DFT results

GW (G0W0 from PBE) predicts that zinc-blende AlP [F-43m] (+2.4% biaxial strain in the (001) plane, other dimensions held) has a computed band gap of 2.23 eV. Measurements on unstrained AlP (F-43m) find a band gap of 2.45 eV (300 K, indirect absorption edge). GGA-PBEsol predicts that wurtzite CdS [P63mc] (at 3 GPa) (remark: without LO-TO splitting) has a highest optical phonon frequency at Γ of 316 cm⁻¹. Experimentally, CdS (F-43m) has a highest zone-centre phonon of 246 cm⁻¹ (film, 4.1 nm, 100 K, in situ resonant Raman).